formula & symmetry & functional & remark & result & measured \\
\hline
magnesium copper arsenide (MgCu4As2) & R-3m & r2SCAN & - & E_form -0.13 eV atom⁻¹ & - \\
AgMn2O4 & Imma & r²SCAN+U & - & maximum local magnetic moment 3.52 μ_B; magnetization 1.01 T; E(lowest non-FM order) − E(FM) 8.5 meV per magnetic atom & - \\
CaPt(BO3)2 & R-3 & r²SCAN+rVV10 & - & volume per atom 10.5 Å³/atom & - \\
V2O3 & P-1 & r²SCAN+U & - & net magnetization 0.00 μ_B/atom & - \\
strontium zirconium ruthenium oxide (Sr4ZrRu3O12) & P21/c & r2SCAN & - & E_form -2.43 eV atom⁻¹ & - \\
silver lead oxide (Ag5Pb2O6) & P-1 & r2SCAN & - & E_form -0.51 eV atom⁻¹ & - \\
scandium tantalum aluminum carbide (ScTaAl3C4) & P-6m2 & PBE & - & volume per atom 11.6 Å³/atom & - \\
barium zirconium telluride (Ba3ZrTe5) & P63/mcm & PBE & - & E_form -1.45 eV atom⁻¹ & - \\
barium silver tungsten oxide (Ba2AgWO6) & C2/m & r2SCAN & - & net magnetization 0.00 μ_B/atom & - \\
Tl2HgF6 & R-3m & r2SCAN & - & volume per atom 19.4 Å³/atom & - \\
NiV(BO3)2 & R-3 & r²SCAN+U & - & E_form -2.32 eV atom⁻¹ & - \\
sodium lithium oxide (NaLi3O2) & Ibam & r²SCANh & - & calculated bandgap energy 5.53 eV & - \\
tantalum boride (Ta3B8) & Fmmm & r2SCAN & - & net magnetization 0.00 μ_B/atom & - \\
BaBiTeS2 & Pm & r²SCAN+rVV10 & - & energy relative to the most stable decomposition products 60 meV per atom & - \\
lithium beryllium silicate (Li2BeSiO4) & Pmn21 & r2SCAN & - & density 2.74 g/cm^3; energy relative to the most stable decomposition products 37 meV per atom; E_coh 5.67 eV atom⁻¹ & Li2BeSiO4 (liberite, Pc): density 2.688 g/cm³ \\
NiMnF4 & Cmmm & PBE & - & net magnetization 0.50 μ_B/atom & - \\
cadmium manganese chromium sulfide (CdMnCr4S8) & F-43m & r2SCAN & - & calculated bandgap energy 1.20 eV & - \\
barium nickel ruthenium oxide (Ba2NiRuO6) & C2/m & r²SCAN+U & - & volume per atom 13.5 Å³/atom & - \\
Tl3PbF5 & P4/nmm & an optimally tuned hybrid (PBE-based) & - & tuned fraction of short-range exact exchange 54.6 %; Wannier spread Ω of the orbital used for tuning 2.16 Å² & - \\
rock-salt thorium mononitride & - & r2SCAN & - & volume per atom 17.3 Å³/atom & volume 17.01 Å³/atom (diffraction) \\
tantalum iron silicide (Ta3Fe2Si3) & P63/mcm & PBE & - & volume per atom 14.1 Å³/atom & - \\
lutetium tungsten oxide (Lu2WO5) & C2/m & r2SCAN & - & volume per atom 12.7 Å³/atom & - \\
Ti6OsPt & Pm-3 & PBE & - & shear modulus 9 GPa; Young's modulus (Y) 26 GPa & - \\
lanthanum chromium triantimonide (LaCrSb3) & Pbcm & r²SCAN+rVV10 & - & density 7.13 g/cm^3; energy relative to the most stable decomposition products 25 meV per atom; E_coh 3.93 eV atom⁻¹; N(EF) 0.42 per eV per atom & - \\
Ni3Zn & I4/mmm & r2SCAN & - & density 9.09 g/cm^3; energy relative to the most stable decomposition products 20 meV per atom; E_coh 3.96 eV atom⁻¹; N(EF) 0.78 per eV per atom & - \\
Cs2RbGdCl6 & P21/c & r²SCAN+rVV10 & the crystal is unstable & energy change on hydrolysis to give HCl 0.00 eV per H₂O & - \\
Na2SiN2 & P42/mcm & HSE06 & - & E_form -0.46 eV atom⁻¹ & - \\
lithium manganese chromium nitride (Li4MnCrN4) & Pmmn & r2SCAN & - & net magnetization 0.00 μ_B/atom & - \\
W4CuGa2 intermetallic & I4/mmm & r2SCAN & - & density 14.80 g/cm^3; energy relative to the most stable decomposition products 145 meV per atom; E_coh 5.83 eV atom⁻¹; N(EF) 0.50 per eV per atom & - \\
alpha-quartz GeO2 & P3121 & r²SCAN+U & - & density 4.26 g/cm^3 & density 4.2797 g/cm³ (quartz form, X-ray) \\
strontium rhodium silicide (SrRh4Si4) & P42/nmc & r2SCAN & - & net magnetization 0.00 μ_B/atom & - \\
iron vanadium oxide (FeV2O4) & Fd-3m & r²SCAN+U & - & calculated min. direct gap 1.12 eV & - \\